Calculated properties

- RbScS2 in P63/mmc: LDA volume per atom 22.7 Å³/atom [observed: RbScS2 (R-3m): volume = 23.98 Å³/atom (293 K, diffraction)]
- Ta2Ti2CN in P3m1: PBEsol volume per atom 12.9 Å³/atom
- InTaF₆ in Fm3̄m, #225: PBEsol (remark: doubtful: two programs disagree under PBEsol) me* 3.28 m₀
- KInS₃ in Cmc2₁, #36: PBEsol me* 0.24 m₀
- CoCuSn₈ in C222, #21, in the CuPtSn₈ lattice: HISS electronic DOS in a window of about ±0.2 eV centered on the Fermi energy 0.276 states/eV per atom
- NbNi₂Si₂ in P4/mbm, #127: PET-OMat-S (machine-learned potential) bulk modulus B 185 GPa
- LaHf2Cd3In6 in C2/m: SOGGA electronic DOS in a window of about ±0.4 eV centered on the Fermi energy 0.373 states/eV per atom
- SrNi2Zn3 in P6/mmm: PET-OMat-S (machine-learned potential) bulk modulus B 78 GPa
- ScAlN2 in I41/amd, -4.5% biaxial strain in the (110) plane, other dimensions held: PET-OMat-S (machine-learned potential) strain-induced change in total energy 81.45 meV/atom, mean in-plane stress σ∥ (positive = tensile) -31.64 GPa
- M'-LuTaO₄: PET-OMAD-S (machine-learned potential) (remark: doubtful: this method may have relaxed the cell to another structure than the given one) Hill shear modulus 54.36 GPa, Hill Young's modulus EH 142.1 GPa
- Mg₂HfZr₃In₆ in I4mm, #107, pressure: 1.5 GPa: TM electronic DOS in a window of about ±0.4 eV centered on the Fermi energy 0.544 states/eV per atom
- La₂InGa in Fm3̄m, #225: PBEsol bulk modulus B 57 GPa
- AlInAsBi in Pmm2, #25, in the AlInSbBi lattice: HSE06 (remark: without LO-TO splitting) highest-frequency Γ mode without LO–TO splitting 284 cm^-1
- In₃Ga₂As₄Bi in R3m, #160: PET-OMAD-S (machine-learned potential) volume per atom 27.7 Å³/atom
- Rh₃Ni in P6̄m2, #187: HSE06 (remark: not the ground state; doubtful) electronic DOS in a window of about ±0.2 eV centered on the Fermi energy 1.194 states/eV per atom, average Fermi velocity 4.253 10⁵ m/s
- CaCuAgIn in F-43m: PET-OMAD-S (machine-learned potential) bulk modulus B 65 GPa